First-principles data

Within G0W0@r²SCAN (with r²SCAN's spin-orbit coupling added), Sr3Ga2N4 (C2/c) is found to have a calculated E_g^dir (G0W0+SOC) of 2.95 eV and a calculated minimum direct gap minus fundamental gap from G0W0 with spin-orbit coupling of 0.00 eV.
Within r²SCAN, for the best-conducting or the mean polarisation, rhombohedral Li₂Mg₂In (R3̄m) is found to have a lowest plasmon energy for the most conductive or the average polarisation of 11.15 eV.
Within r²SCAN+rVV10, tetragonal LuHf₂Nb₃In₂ (P4/mmm) is found to have a net spin moment of 0.02 μB per atom.
rhombohedral La₂MgIr₃ (R3̄m) was studied in PBE, where its formation energy from the elements equals -0.58 eV per atom.
Within r²SCAN+rVV10, rhombohedral Ba₂CuSbF₂ (R3m) is found to have a calculated Kane energy E_P of the lowest direct interband transition of 0.45 eV.
Within r2SCAN, B2 YMg (Pm-3m) is found to have a mass per unit volume of 3.39 g/cc, an atomization energy per atom of 3.03 eV per atom and a density of states at the Fermi energy of 1.198 per eV per atom.
PtI2 (C2/m) was studied in r²SCAN+D4, where its mass per unit volume equals 7.14 g/cc and its E_hull (compound itself excluded from the hull) equals 48 meV per atom. Experiment gives PtI2 (P21/c) a density of 7.65 g/cm³.
tetragonal K₃BN₂ (P4₂/mnm) was studied in r²SCAN+rVV10, where its mass per unit volume equals 2.26 g/cc and its atomization energy per atom equals 3.67 eV per atom.
Within PBEsol, Na3BO3 (Imm2) is found to have a volume per atom of 12.5 Å³ per atom. Experiment gives Na3BO3 (P21/c) a volume of 12.18 Å³/atom (diffraction).
hexagonal AgScO₂ (P6₃/mmc) was studied in r²SCAN+rVV10, where its formation energy from the elements equals -2.53 eV per atom.
tetragonal SrMgS₄ (I422) was studied in HSE06+D3, where its volume per atom equals 19.9 Å³ per atom.
rhombohedral ScInO₂ (R3̄m) was studied in r²SCAN+rVV10, where its net spin moment equals 0.00 μB per atom.
Within HSE06, hexagonal CsYS₂ (P6₃/mmc) is found to have a calculated band gap E_g of 3.17 eV.
tetragonal KAlGe (P4/nmm) was studied in PBEsol, where its electron-phonon resistivity at 300 K along the direction of highest conductivity equals 58.56 uOhm cm, its electrical resistivity anisotropy ratio (max/min) equals 157.34, its ρ_ph(77 K) from Ziman's resistivity formula equals 15.40 uOhm cm, its temperature coefficient of the phonon-limited resistivity at 300 K equals 0.36 % per K, its τ_Drude(300 K) equals 11.6 fs and its plasma frequency (PBEsol) equals 2.20 eV.
Within r²SCAN+rVV10, orthorhombic SrCrTe₂ (Cmcm) is found to have an electron effective mass for density of states calculations of 0.64 m₀, an electron effective mass in the lightest direction of 0.43 m₀, an electron effective mass in the heaviest direction of 1.29 m₀, an interband spacing to the next-higher band at the electron band edge of 0.42 eV, a hole density-of-states effective mass of 0.74 m₀ and an effective hole mass m_h* along the direction of smallest mass of 0.29 m₀.
rhombohedral Bi2Te3 (R-3m) was studied in r²SCAN+rVV10, where its mass per unit volume equals 7.59 g/cc, its E_hull (compound itself excluded from the hull) equals -64 meV per atom and its atomization energy per atom equals 2.79 eV per atom. Measurements on it find a density of 7.8587 g/cm³ (293 K, maximum-melting composition, slightly Bi-rich) and a cohesive energy of 2.34 eV per atom (heats of formation).
BiF5 (I4/m) was studied in HSE06, where its calculated minimum direct energy gap equals 4.72 eV, its calculated E_g (with SOC) equals 4.73 eV, its mass per unit volume equals 4.60 g/cc and its E_hull (compound itself excluded from the hull) equals -109 meV per atom. Experimentally, it has a density of 5.55 g/cm³ (298 K).
Within r2SCAN, orthorhombic RbMoAsO₆ (Ima2) is found to have a net spin moment of 0.00 μB per atom.
orthorhombic ThOs₂SiC (Cmcm) was studied in r2SCAN, where its α_sol (flat surface) equals 48 %, its −Re(ε)/Im(ε) at a wavelength of 450 nm equals 0.00, its optical reflectance for 450 nm light equals 45 % and its polarization-dependent reflectance difference (450 nm) equals 12 points.
PbBrF (P4/nmm) was studied in HSE06, of the electrons alone, at long wavelengths, where its optical anisotropy Δn equals 0.259 and its refractive index equals 2.126.
tetragonal BaMgTl₃ (I4̄m2) was studied in PBEsol, where its net spin moment equals 0.00 μB per atom.
YAuSiH (P-3m1) was studied in phonons alone in r²SCAN, at 300 K, where its electron λ_mfp (300 K, r2SCAN) equals 8.5 nm.
Within r2SCAN, tetragonal MgPd₅As (P4/mmm) is found to have a net spin moment of 0.00 μB per atom.
Within r2SCAN, tetragonal SrMoO₄ is found to have a volume per atom of 14.6 Å³ per atom. Measurements on it find a volume of 14.55 Å³/atom (diffraction).